First-principles data

According to PBEsol, BaAu3Ni2 (P6/mmm) has an electronic density of states near the Fermi level (within about 0.2 eV) of 0.600 states/eV per atom, a Hill shear modulus of 46.50 GPa, an E_VRH of 123.2 GPa, a stiffness matrix element C11 of 159.2 GPa, a stiffness matrix element C12 of 84.91 GPa and a stiffness matrix element C13 of 94.63 GPa. At the PBEsol level, Mg3N2 (P-3m1) (-1.5% (11-20) biaxial strain) shows an electron effective mass of 0.18 m_0. At the HSE12 level, Mg2TiO4 (Imma) (under 8 GPa) shows a calculated smallest direct gap of 5.738 eV. At the GLLB-SC level, Pb5CdSeTe5 (P3m1) shows a calculated smallest direct gap of 1.458 eV. At the r2SCAN level, Cs2SCl4Br2 (I4/mmm) shows a stiffness matrix element C13 of 9.18 GPa, a stiffness matrix element C33 of 17.02 GPa, a stiffness matrix element C44 of 8.49 GPa, a Poisson's ratio from the Hill-averaged bulk and shear moduli of 0.264, a longitudinal wave velocity of the polycrystalline aggregate of 2.515 km/s and a S-wave velocity of the polycrystalline material of 1.425 km/s. According to PBEsol, γ-CuI (F-43m) has a B_0 of 48 GPa. Experiment gives CuI (F-43m) a bulk modulus of 36.6 GPa (powder, high-pressure neutron diffraction). At the r2SCAN level, Cd2Zn2SSe3 (P3m1) shows an electron effective mass of 0.13 m_0. According to TPSS, Cs2CrBr6 (Fm-3m) has an electronic density of states near the Fermi level (within about 0.2 eV) of 1.571 states/eV per atom, a spin polarization ratio near the Fermi energy of 51.17 % and a largest single-site spin moment (m_max) of 2.656 μ_B.